How well do first-principles methods describe Ce4Si2O7S3 (I41/amd)?

Volume. Calculations give 16.25 Å³/atom with r2SCAN. Measurements give 16.16 Å³/atom (298 K, diffraction).